{"formula": "Cd₃S₂Se", "sg": "I-4m2", "xc": "HSE06@PBE", "calculated E_gap [eV]": 1.77}
{"formula": "CuAu-ordered AsGa₂P", "xc": "GW (G0W0@PBE)", "calculated E_gap [eV]": 1.66, "experiment": "AsGa2P (alloy, F-43m): band gap 2.0 eV (300 K)"}
{"formula": "Si₅Sn", "sg": "P2₁/m", "xc": "GW (G0W0@PBE)", "calculated E_gap [eV]": 0.68}
{"formula": "AlAs₄Ga₃", "sg": "Cm", "xc": "PBE", "calculated E_gap [eV]": 0.82, "experiment": "Ga0.75Al0.25As (alloy, F-43m): band gap 1.81 eV (film, 300 K, direct, reflectivity)"}
{"formula": "Mo2O3S3", "sg": "C2/m", "xc": "PBE", "calculated E_gap [eV]": 0.00}
{"formula": "SnZn3O4", "sg": "P3m1", "xc": "PBEsol", "calculated E_gap [eV]": 0.17}
{"formula": "Pb3STe2", "sg": "I4/mmm", "case": "+1.2% uniaxial strain along [001]", "xc": "HSE06@PBE", "calculated E_gap [eV]": 0.42}
{"formula": "Ba₂LaO₆Ta", "sg": "R-3", "xc": "GW (G0W0@PBE)", "calculated E_gap [eV]": 5.06}
{"formula": "InN₃ScY", "sg": "Imm2", "case": "-2.4% biaxial strain in the (001) plane, other dimensions held", "xc": "PBE", "calculated E_gap [eV]": 1.06}
{"formula": "strontium diazenide", "sg": "I4/mmm", "xc": "PBEsol+D3(BJ)", "calculated E_gap [eV]": 0.00}
{"formula": "In₄SSe₃", "sg": "P3m1", "xc": "LDA", "remark": "doubtful: the gap is so narrow that the bands may be crossed or inverted", "calculated E_gap [eV]": 0.14}
{"formula": "bismuth oxytelluride", "sg": "I4/mmm", "xc": "r2SCAN+D4", "calculated E_gap [eV]": 0.16}
{"formula": "tetragonal germania", "xc": "PBE0@PBE", "calculated E_gap [eV]": 3.69, "experiment": "band gap 4.68 eV (rutile)"}
{"formula": "CrHfN₂W₂", "sg": "P4mm", "xc": "PBE", "calculated E_gap [eV]": 0.00}
{"formula": "HgMgS2", "sg": "P3m1", "case": "+2% uniaxial strain along [0001], other dimensions held", "xc": "r2SCAN", "calculated E_gap [eV]": 1.13}
{"formula": "CO₄Si", "sg": "C222₁", "xc": "B3LYP", "calculated E_gap [eV]": 8.67}
{"formula": "TiSiC2", "sg": "P63mc", "case": "+2% biaxial strain in the (0001) plane, other dimensions held", "xc": "HSE06", "calculated E_gap [eV]": 1.91}
{"formula": "Mg₄N₄Zr", "sg": "P-43m", "case": "+1.5% biaxial strain in the (001) plane", "xc": "GW (G0W0@PBEsol)", "calculated E_gap [eV]": 3.21}
{"formula": "InN₂Sc", "sg": "R-3m", "xc": "GW (G0W0@PBE)", "calculated E_gap [eV]": 2.65}
{"formula": "Ga₂InP₃", "sg": "Imm2", "case": "+2% biaxial strain in the (001) plane, other dimensions held", "xc": "HSE06@PBE", "calculated E_gap [eV]": 1.80}
{"formula": "FeGeSn", "sg": "Ima2", "case": "spins ferromagnetic", "xc": "LDA", "calculated E_gap [eV]": 0.00}
{"formula": "gamma-Si3N4", "sg": "Fd-3m", "case": "-0.75% biaxial strain in the (001) plane", "xc": "HSE06@PBE", "calculated E_gap [eV]": 4.74, "experiment": "unstrained Si3N4 (γ, spinel, Fd-3m): band gap 5.05 eV (direct)"}
{"formula": "NbS₅SeW₂", "case": "2D sheet, +3% uniaxial strain along a shortest lattice vector", "xc": "PBEsol", "calculated E_gap [eV]": 0.00}
{"formula": "lithium aluminum telluride", "sg": "R3m", "xc": "PBEsol", "calculated E_gap [eV]": 0.33}